Simulation summary

BaSbAsO6 in P312, at p = 16 GPa / HSE / volume: 12.9 Å³ per atom
NO2 in P-1, at 8 GPa / optPBE-vdW / volume: 10.2 Å³ per atom; vs experiment: NO2 (P21/c) at ambient pressure: volume 13.54 Å³/atom (228 K, diffraction)
BaCaAg4S4 in C2/m / GGA-PBEsol / volume: 21.4 Å³ per atom
Ca2PtPd in Fm-3m / GGA-PBEsol / volume: 20.4 Å³ per atom
MgAu5Al in P4/mmm / GGA-PBEsol / volume: 17.4 Å³ per atom
TiRh5 in Cmmm, ε_[001] = +1%, uniaxial / HSE / volume: 13.8 Å³ per atom
HgSc2Se2Te2 in C2, ε_biax = -1.5% in the (001) plane / SevenNet-0 (machine-learned potential) / volume: 33.6 Å³ per atom
SiC in Cmmm, ε_biax = +0.8% in the (001) plane / PET-OMat-S+D3(BJ) (machine-learned potential) / volume: 14.7 Å³ per atom; vs experiment: unstrained SiC (24-layer polytype, R3m): volume 10.37 Å³/atom (diffraction)